DFT results

ordered Ba0.5Ca0.5AgAs0.5P0.5 (space group C2/m) / HISS+SOC / cell volume per atom 24.1 Å3/atom
Al2NP (space group Pmn2_1) / r2SCAN+D4 / cell volume per atom 14.5 Å3/atom
Zr2GaSb3 (space group P-4m2) / DFT-HSE06 / cell volume per atom 22.2 Å3/atom
stannite Cu2CdSiTe4 (space group I-42m), -3% uniaxial strain along [100] / DFT-PBEsol / cell volume per atom 27.1 Å3/atom
Ag2Au2SnPbO4 (space group C2) / SevenNet-l3i5 (machine-learned potential) / cell volume per atom 17.8 Å3/atom
Y3PdAg2 (space group P4/mmm) / MACE-MPA-0 (machine-learned potential) / cell volume per atom 23.5 Å3/atom
Cr2Sn (space group I4/mmm) / PET-OMat-S (machine-learned potential) / cell volume per atom 14.7 Å3/atom
Ti3Se (space group Cmcm) / DFT-PBEsol / cell volume per atom 15.8 Å3/atom
ordered Ga0.25Al0.75As (space group P3m1) / DFT-PBEsol / cell volume per atom 22.8 Å3/atom
CsNa2Bi (space group Fm-3m) / DFT-PBEsol / cell volume per atom 33.5 Å3/atom
ordered Al0.75Ga0.25Sb (space group P-43m) / DFT-PBEsol / cell volume per atom 29.0 Å3/atom
InO (space group I4/mmm) / DFT-PBEsol / cell volume per atom 18.2 Å3/atom
CsNa2BN2 (space group I4/mmm) / WC / cell volume per atom 16.4 Å3/atom
Zr2NiGe (space group P2_1/m) / DFT-HSE06 / cell volume per atom 17.8 Å3/atom
SrMgSi (space group Pnma) / DFT-PBEsol / cell volume per atom 24.7 Å3/atom
V (space group Im-3m) / vdW-DF3-opt2 / cell volume per atom 13.1 Å3/atom [lab value: volume 13.86 Å³/atom (diffraction)]